Simulation summary

According to HSE06 hybrid DFT, AuPdPtZn (I4/mmm, #139) has a calculated bandgap of 0.0 eV.
According to vdW-DF3-opt2, wurtzite-derived N3PZn2 (uniaxial [100] strain of +2.4%) has a calculated bandgap of 2.6 eV. In experiments on N3PZn2 (Cmc21), the optical gap is 3.7 eV (at an unstated temperature, by diffuse reflectance spectroscopy, on a powder).